rhombohedral Ga4Al3Sb2As5 (space group R3m); PET-OMAD-S (machine-learned potential) (remark: without LO-TO splitting); top zone-centre optical mode: 358 cm⁻¹
tetragonal Mg4ZnSeTe4 (space group I-4m2); PET-OMAD-S (machine-learned potential) (remark: without LO-TO splitting); top zone-centre optical mode: 292 cm⁻¹
tetragonal Ca2TlGaN2 (space group P4mm); SevenNet-0 (machine-learned potential) (remark: without LO-TO splitting); top zone-centre optical mode: 566 cm⁻¹
monoclinic K2Te5 (space group C2/m); GGA-PBEsol (remark: without LO-TO splitting); top zone-centre optical mode: 144 cm⁻¹
β-InSe, +2% biaxial strain in the (0001) plane; SevenNet-l3i5+D3(BJ) (machine-learned potential) (remark: without LO-TO splitting); top zone-centre optical mode: 210 cm⁻¹ [experiment: unstrained InSe (P63/mmc): highest zone-centre phonon = 227 cm⁻¹ (micro-Raman at room temperature)]
YRh2Al2 (space group I4/mmm); MACE-MPA-0 (machine-learned potential) (remark: without LO-TO splitting); top zone-centre optical mode: 321 cm⁻¹
rhombohedral AsCl3 (space group R-3), at 4 GPa; PET-MAD-S 1.6+D3(BJ) (machine-learned potential) (remark: without LO-TO splitting); top zone-centre optical mode: 387 cm⁻¹
orthorhombic Ru3Ga2B2 (space group Cmmm); HSE06 (remark: without LO-TO splitting); top zone-centre optical mode: 816 cm⁻¹